Compound, Symmetry, System, Method, Atomic volume [Å3/atom], experiment
titanium(IV) carbide (TiC), P6_3/mmc, -, GFN1-xTB (tight binding), 12, TiC (Fm-3m): volume = 10.13 Å³/atom (diffraction)
WMoRu5Ir, Amm2, -, MS2, 14, -
Pt3NiSi4, Pm, +1% (001) biaxial strain, PET-OMAD-S (machine-learned potential), 14, -
AsTaF8, Cmmm, under 2 GPa, PET-OMat-S+D3(BJ) (machine-learned potential), 14, -